Simulation summary

Pb4SSe2Te [P2/m, No. 10] by GFN1-xTB (tight binding) (remark: without LO-TO splitting) => highest zone-center phonon frequency 225 cm⁻¹
TaRhCo [P63/mmc], +3% biaxial strain in the (0001) plane, other dimensions held by DFT (PBEsol) (remark: without LO-TO splitting) => highest zone-center phonon frequency 258 cm⁻¹
YScCu4 [C2/m, No. 12] by DFT (PBEsol) (remark: without LO-TO splitting) => highest zone-center phonon frequency 260 cm⁻¹
GaB3N3As [R3m] by DFT (PBEsol) (remark: without LO-TO splitting) => highest zone-center phonon frequency 1151 cm⁻¹
Ge4C [C2/m] by GFN1-xTB (tight binding) (remark: without LO-TO splitting) => highest zone-center phonon frequency 508 cm⁻¹
Mg2BN2Cl [C2/c], on the lattice of Mg2BN2Br by HSE06 hybrid DFT (remark: without LO-TO splitting) => highest zone-center phonon frequency 1735 cm⁻¹
Cs2Cd2SSe2 [C2/m], on the lattice of Rb2Cd2SSe2 by DFT (PBEsol) (remark: without LO-TO splitting) => highest zone-center phonon frequency 344 cm⁻¹
Ta10MoW [C2/m, No. 12], +1.5% equibiaxial strain in (001), other strain components zero by PET-MAD-S 1.6 (machine-learned potential) (remark: without LO-TO splitting) => highest zone-center phonon frequency 180 cm⁻¹
VGeO4 [I-4, No. 82], under uniaxial strain of -2% in the [001] direction by PET-OMat-S (machine-learned potential) (remark: without LO-TO splitting) => highest zone-center phonon frequency 872 cm⁻¹
Cu2Sb-type MnAlGe [P4/nmm, No. 129], under uniaxial strain of +2% in the [001] direction by r2SCAN meta-GGA (remark: without LO-TO splitting) => highest zone-center phonon frequency 323 cm⁻¹
RbAgGaF5 [Pmmm, No. 47], in the unit cell of RbKGaF5 by r2SCAN+D4 (remark: without LO-TO splitting) => highest zone-center phonon frequency 518 cm⁻¹
LiGaS2 [I-42d, No. 122] by rev-vdW-DF2 (remark: without LO-TO splitting) => highest zone-center phonon frequency 394 cm⁻¹
LaAu2Sn2 [I4/mmm], on the lattice of LaAu2Ge2 by MACE-MPA-0 (machine-learned potential) (remark: without LO-TO splitting) => highest zone-center phonon frequency 266 cm⁻¹
Pb3Sn2Se4Te [R3m], +2.25% shear strain between [0001] and [1-100] by PET-MAD-S 1.6 (machine-learned potential) (remark: without LO-TO splitting) => highest zone-center phonon frequency 164 cm⁻¹
La6Cu3Ni [Amm2], +1% uniaxial strain along [010] by r2SCAN meta-GGA (remark: without LO-TO splitting) => highest zone-center phonon frequency 120 cm⁻¹
KLiCu2Br4 [I222, No. 23] by CHGNet 0.3.0 (machine-learned potential) (remark: without LO-TO splitting) => highest zone-center phonon frequency 288 cm⁻¹
RbYS2 [P63/mmc, No. 194] by SOGGA (remark: without LO-TO splitting) => highest zone-center phonon frequency 309 cm⁻¹
Eu2Cu2SiGe [P-6m2, No. 187] by SevenNet-0 (machine-learned potential) (remark: without LO-TO splitting) => highest zone-center phonon frequency 266 cm⁻¹
CoB [Pnma, No. 62], ε_biax = -1.6% in the (001) plane by HSE06 hybrid DFT (remark: without LO-TO splitting) => highest zone-center phonon frequency 768 cm⁻¹
NbIrNiAl [F-43m, No. 216] by PET-OMat-S (machine-learned potential) (remark: without LO-TO splitting) => highest zone-center phonon frequency 276 cm⁻¹
InAl5AsSb5 [P3m1], at 6 GPa by HSE06 hybrid DFT (remark: without LO-TO splitting) => highest zone-center phonon frequency 398 cm⁻¹
CaRhSi [P4/nmm, No. 129] by HSE06 hybrid DFT (remark: without LO-TO splitting) => highest zone-center phonon frequency 355 cm⁻¹
Pd7Cd [Fm-3m], +1.2% uniaxial strain along [110] by DFT (PBEsol) (remark: without LO-TO splitting) => highest zone-center phonon frequency 229 cm⁻¹
SrCaLa4In2N2 [I4/mmm, No. 139], under uniaxial strain of +3.6% in the [110] direction by DFT (PBEsol) (remark: without LO-TO splitting) => highest zone-center phonon frequency 381 cm⁻¹
LaAgZnAl2 [Imm2] by DFT (PBEsol) (remark: without LO-TO splitting) => highest zone-center phonon frequency 321 cm⁻¹
Ca2Os2Ge2C [C2/m, No. 12], +3.6% [010]/[001] shear strain by r2SCAN meta-GGA (remark: without LO-TO splitting) => highest zone-center phonon frequency 936 cm⁻¹
Al6NP4As [P3m1, No. 156] by r2SCAN meta-GGA (remark: without LO-TO splitting) => highest zone-center phonon frequency 708 cm⁻¹
CaS2 [I4/mcm, No. 140] by DFT-LDA (remark: without LO-TO splitting) => highest zone-center phonon frequency 483 cm⁻¹
CoNiAg [I4mm, No. 107] by DFT (PBEsol) (remark: without LO-TO splitting) => highest zone-center phonon frequency 265 cm⁻¹
NiSi [P4/nmm, No. 129] by DFT (PBEsol) (remark: without LO-TO splitting) => highest zone-center phonon frequency 417 cm⁻¹ [observed: NiSi (Pnma): highest zone-centre phonon 398 cm⁻¹ (film, Raman scattering at room temperature)]
K3HCl2 [P-3m1, No. 164], in the unit cell of Rb3HCl2 by DFT (PBEsol) (remark: without LO-TO splitting) => highest zone-center phonon frequency 519 cm⁻¹
InGaPAs [P3m1, No. 156], ε_biax = -1.6% in the (10-10) plane by r2SCAN meta-GGA (remark: without LO-TO splitting) => highest zone-center phonon frequency 375 cm⁻¹